Computed values

## Mg3S2 in R32
LDA results
average volume per atom: 21 Å³/atom

## L12 LaPd3, -3.6% isotropic strain within the (001) plane
PET-OMAD-S (machine-learned potential) results
average volume per atom: 17 Å³/atom
experimental value: unstrained LaPd3 (Pm-3m): volume 18.85 Å³/atom (diffraction)

## LiPb2Sn in Fm-3m
GGA-PBEsol results
average volume per atom: 26 Å³/atom

## Lu3TiH8 in Pm-3m
PET-OMAD-S (machine-learned potential) results
average volume per atom: 9 Å³/atom

## TiIrAl2 in I-4m2
GGA-PBEsol results
average volume per atom: 15 Å³/atom

## Zr2TaWN2 in P4mm
GGA-PBE results
average volume per atom: 15 Å³/atom

## B2 YZn in Pm-3m
LDA results
average volume per atom: 21 Å³/atom
experimental value: volume 22.56 Å³/atom (diffraction)

## Ga3P2As in I-4m2
PET-OMat-S (machine-learned potential) results
average volume per atom: 22 Å³/atom

## ZrInN2 in P4/nmm, 2 + 2 superlattice
MACE-MPA-0 (machine-learned potential) results
average volume per atom: 13 Å³/atom

## cubic K3Bi in Fm-3m
PET-MAD-S 1.6+D3(BJ) (machine-learned potential) results
average volume per atom: 38 Å³/atom
experimental value: K3Bi (P63/mmc): volume 45.17 Å³/atom (diffraction)

## Cd2STe in R-3m
GGA-PBE results
average volume per atom: 25 Å³/atom

## ordered Si0.5Ge0.5 in P-6m2, +1.2% isotropic strain within the (0001) plane
LDA results
average volume per atom: 21 Å³/atom